Computed values

B2 MnPd (space group Pm-3m) by r2SCAN (remark: not the ground state) → volume 15.1 Å³/atom [observed: volume = 15.63 Å³/atom (diffraction)]
Li2RhSb (space group F-43m) by HSEsol → volume 14.5 Å³/atom
Mn₄Al₃Si (space group P4/mmm), +1.5% biaxial strain in the (001) plane by PBEsol → volume 12.0 Å³/atom
Ga2GeTe4 (space group C2/m) by r2SCAN (remark: doubtful: this method may have relaxed the cell to another structure than the given one) → volume 31.3 Å³/atom
La₂Ge₂Se (space group R3̄m) by r2SCAN → volume 26.1 Å³/atom
Rb₂AuAs (space group Cmcm) by r2SCAN → volume 32.9 Å³/atom
Ga₃BP₄ (space group R3m), -1% uniaxial strain along [0001] by PBEsol → volume 17.8 Å³/atom
monoclinic Ba₂BiSbO₆ by HSE06 → volume 15.6 Å³/atom [observed: volume = 15.54 Å³/atom (diffraction)]
NaAu₃HfTe₄ (space group P4̄3m) by r2SCAN → volume 31.1 Å³/atom
W₃N (space group P6₃22) by r²SCAN+SOC → volume 13.2 Å³/atom
HfTiS₄ (space group C2/c) by rVV10 → volume 21.2 Å³/atom
HfInSeS (space group R3m) by optB88-vdW → volume 24.9 Å³/atom
Sr₂CdMoO₆ (space group I4/m) by HSE06 → volume 13.5 Å³/atom
Ga₃AlAs₄ (space group R3m) by GFN1-xTB (tight binding) → volume 23.4 Å³/atom
1T-TaTe2 (space group P-3m1) by LDA → volume 25.3 Å³/atom [observed: TaTe2 (C2/m): volume = 26.32 Å³/atom (diffraction)]
NaCeOsH6 (space group F-43m), at 8 GPa by PBEsol → volume 9.1 Å³/atom
Ba₂Bi₃ (space group Immm), -2% biaxial strain in the (001) plane by MACE-MPA-0 (machine-learned potential) → volume 38.6 Å³/atom [observed: unstrained Ba2Bi3 (Immm): volume = 38.43 Å³/atom (293 K, diffraction)]
SNF (space group P4̄2₁c), at 2 GPa by HSE06+D3(BJ) → volume 13.3 Å³/atom
Hf₃CO₂ (space group Immm) by PBEsol → volume 11.8 Å³/atom
Ba₃Hf₂TiO₉ (space group P3̄m1) by PBEsol → volume 13.7 Å³/atom
Sr₃PN (space group Cm) by HSE06 → volume 27.6 Å³/atom
CeFe₂Si₂ (space group I4/mmm) by LDA+U → volume 14.5 Å³/atom
Ni3Cu2Ge (space group Cmmm) by MACE-MPA-0 (machine-learned potential) → volume 11.6 Å³/atom
SrPb₂SiCl₂ (space group C2/m) by PET-MAD-S 1.6 (machine-learned potential) → volume 32.2 Å³/atom
CsBe₄As₃ (space group P4/mmm) by PBEsol → volume 18.3 Å³/atom
FrLi3S2 (space group P-3m1) by r²SCAN+SOC → volume 33.6 Å³/atom
BaAg₂Te₂ (space group I4/mmm) by PET-OMAD-S (machine-learned potential) → volume 28.0 Å³/atom
Zn₂SnTe₂Se₂ (space group P2) by PET-MAD-S 1.6 (machine-learned potential) → volume 28.9 Å³/atom
GaAl₃N₄ (space group Amm2), +2% uniaxial strain along [100] by r2SCAN → volume 10.8 Å³/atom
In₂Ga₂PSb₃ (space group Cm) by PBEsol → volume 29.1 Å³/atom
Ti2Zn3Ga (space group Pmm2) by r2SCAN → volume 15.0 Å³/atom
Ba₃W₂O₉ (space group R3̄m) by r2SCAN → volume 14.2 Å³/atom [observed: Ba3W2O9 (R-3c): volume = 14.77 Å³/atom (diffraction)]